{"compound": "Al₂O₃ (010)", "space_group": "P2₁/c", "system": "thickness t = 12.0 Å", "expt.": "bulk Al2O3 (phase not stated): band gap 9.0 eV", "method": "r2SCAN", "calculated band gap [eV]": 4.0}
{"compound": "ordered In₀.₅Al₀.₅P₀.₅Sb₀.₅ (001)", "space_group": "P2₁/m", "system": "thickness t = 9.7 Å", "method": "HSE12+SOC", "calculated band gap [eV]": 0.0}
{"compound": "MgLaIrGe₂ (100)", "space_group": "I4̄m2", "system": "thickness t = 12.5 Å", "method": "BEEF-vdW", "calculated band gap [eV]": 0.0}
{"compound": "WRh (100)", "space_group": "Pmma", "system": "thickness t = 11.0 Å", "expt.": "bulk WRh (phase not stated): band gap 0 eV (a metal, no gap)", "method": "rev-vdW-DF2", "calculated band gap [eV]": 0.0}
{"compound": "TaAlSi", "system": "thin film exposing the (0001) face, approx. thickness 11 Å, Ga instead of the outermost Al", "method": "r2SCAN", "calculated band gap [eV]": 0.0}
{"compound": "Ru₃Co₂Ni₂ (010)", "space_group": "Cm", "system": "thickness t = 3.9 Å", "method": "HSE06", "calculated band gap [eV]": 0.0}
{"compound": "Ta6WMo5", "space_group": "Immm", "system": "(001) surface, 20.3 Å film", "method": "HSE06", "calculated band gap [eV]": 0.0}
{"compound": "Ca₂RhZn₃", "system": "thin film exposing the (101̄0) face, ~9 Å thick, indexed on the ordered crystal's axes, outermost Ca replaced by Y", "method": "HSE06", "calculated band gap [eV]": 0.0}
{"compound": "Sr₆RhSb₂ (101̄0)", "space_group": "P6̄2m", "system": "thickness t = 22.5 Å", "method": "r2SCAN", "calculated band gap [eV]": 0.0}
{"compound": "ordered OsSi₀.₅Ge₀.₅", "space_group": "P2₁", "method": "evGW0@PBEsol", "calculated band gap [eV]": 0.7}
{"compound": "ordered Al₀.₈In₀.₂P₀.₆Sb₀.₄", "space_group": "Imm2", "method": "HSE06", "calculated band gap [eV]": 1.3}
{"compound": "TiMn₂O₆ (101̄0)", "space_group": "P3̄1m", "system": "thickness t = 16.5 Å", "method": "HSE06", "remark": "not the ground state", "calculated band gap [eV]": 1.6}
{"compound": "Ca₄BiTe₂I", "space_group": "I4/mmm", "method": "vdW-DF2", "calculated band gap [eV]": 1.1}
{"compound": "Cu₂P (101)", "space_group": "P4/nmm", "system": "thickness t = 12.2 Å", "method": "mBEEF", "calculated band gap [eV]": 0.0}
{"compound": "TaMoN₂", "space_group": "P3̄m1", "method": "r2SCAN-L", "calculated band gap [eV]": 0.0}
{"compound": "orthorhombic PdSi", "expt.": "band gap 0 eV (B31, a metal, no gap)", "method": "r2SCAN", "calculated band gap [eV]": 0.0}
{"compound": "SrMn2Si2", "space_group": "Fmmm", "method": "optB86b-vdW", "calculated band gap [eV]": 0.0}
{"compound": "Mn₃Ir (111)", "space_group": "Pm3̄m", "system": "thickness t = 4.1 Å", "expt.": "bulk Mn3Ir (L12 (AuCu3 type), Pm-3m): band gap 0 eV (metallic, no gap)", "method": "PBEsol", "calculated band gap [eV]": 0.0}
{"compound": "HfS₂", "space_group": "R3̄m", "system": "two-dimensional crystal, thickness 1 layer", "expt.": "bulk HfS2 (1T layered, P-3m1): band gap 2.0 eV", "method": "HSEsol", "calculated band gap [eV]": 2.0}
{"compound": "Hg₃STe₂ (010)", "space_group": "Cmc2₁", "system": "thickness t = 7.7 Å", "method": "HISS", "calculated band gap [eV]": 1.7}
{"compound": "Co5Ni4CuAg2", "space_group": "Cm", "method": "PBEsol", "calculated band gap [eV]": 0.0}
{"compound": "Ni8Cu3", "space_group": "C2/m", "method": "HSE06", "calculated band gap [eV]": 0.0}
{"compound": "Ta2Fe3Ga", "space_group": "P63/mmc", "system": "(10-10) surface, 8.3 Å film", "method": "HSEsol", "calculated band gap [eV]": 0.0}
{"compound": "La₈Al₂Ge (001)", "space_group": "C2/m", "system": "thickness t = 13.4 Å", "method": "HISS", "calculated band gap [eV]": 0.0}
{"compound": "ordered W₀.₅Mo₀.₅", "system": "thin film exposing the (111) face, ~7 Å thick", "method": "PBEsol+DMFT", "calculated band gap [eV]": 0.0}
{"compound": "InAs (001)", "space_group": "P4₂/mnm", "system": "thickness t = 6.5 Å", "expt.": "bulk InAs (zincblende, F-43m): band gap 0.36 eV (298 K)", "method": "HSE06", "calculated band gap [eV]": 0.8}
{"compound": "ordered Hf₀.₅Ti₁.₅IrAl₈", "space_group": "I4mm", "method": "HSE06", "calculated band gap [eV]": 0.0}
{"compound": "Ni₅Ge (010)", "space_group": "Cmmm", "system": "thickness t = 15.5 Å", "method": "HSE06", "calculated band gap [eV]": 0.0}
{"compound": "Sc₃GeTe₂ (001)", "space_group": "Fddd", "system": "thickness t = 6.0 Å", "method": "LDA", "calculated band gap [eV]": 0.0}
{"compound": "CaLa₂AgAu₅", "space_group": "Amm2", "method": "r2SCAN+D4+SOC", "calculated band gap [eV]": 0.0}
{"compound": "La2RhSn4", "space_group": "Amm2", "system": "(010) surface, 6.9 Å film", "method": "HSE06", "calculated band gap [eV]": 0.0}
{"compound": "ScV2Ga4", "space_group": "I4/mmm", "system": "(101) surface, 8.0 Å film", "method": "HSE06", "calculated band gap [eV]": 0.0}